Computed values

Crystal	Space group	System	Functional	Remark	Result	experiment
FePtPd<sub>2</sub>	Fm-3m	at 6 GPa	DFT-PBEsol	-	average volume per atom 14 A^3/atom	-
CdHg<sub>4</sub>S<sub>5</sub>	I-4m2	-	Stillinger-Weber (force field)	without LO-TO splitting	top zone-centre optical mode 365 cm-1	-
β-erbium dihydride	No. 225	-	DFT-PBEsol	without LO-TO splitting	top zone-centre optical mode 1108 cm-1	-
Mg<sub>2</sub>SnTe<sub>3</sub>	Immm	-	MACE-MPA-0+D3(BJ) (machine-learned potential)	-	average volume per atom 27 A^3/atom	-
MgZnO<sub>2</sub>	C2/m	+3% uniaxial strain along [010], other dimensions held	rigid-ion Morse (force field)	-	strain energy 7.848 meV per atom; σ<sub>uniaxial</sub> (tensile > 0) 8.700 GPa	-
Ba2LaTaO6	C2/m	-	DFT-PBE	doubtful	electron effective mass m* 0.80 m_e	-
NbMoS<sub>4</sub>	P-3m1	-	DFT-PBE	-	calculated energy gap 0.0 eV	-
SnSi<sub>7</sub>C<sub>8</sub>	Cm	-	DFT-r2SCAN	-	formation energy per atom -0.2 eV atom⁻¹	-
Sr<sub>2</sub>HfSnO<sub>6</sub>	P4/mmm	at 6 GPa	PBE0@PBE	-	calculated minimum direct band gap 6.665 eV	-
SnSiO<sub>4</sub>	R-3m	at 4 GPa	r2SCAN+rVV10	-	calculated energy gap 3.8 eV	-
Sc<sub>2</sub>AlN<sub>3</sub>	P-3m1	-	DFT-PBE	-	elastic tensor component C<sub>33</sub> 463.5 GPa; elastic tensor component C<sub>44</sub> 133.5 GPa; Poisson's ratio ν<sub>H</sub> in the Hill approximation 0.222; longitudinal sound velocity v<sub>l</sub> (polycrystalline) 9.817 km/s; speed of sound (shear waves, polycrystal) 5.866 km/s; Debye temperature (elastic) 882.2 K	-
alpha-quartz SiO<sub>2</sub>	-	-	DFT-r2SCAN	doubtful: it includes the strain energy of another functional's geometry	formation energy per atom -3.1 eV atom⁻¹	formation enthalpy -910.6 kJ/mol (298.15 K, CODATA key value)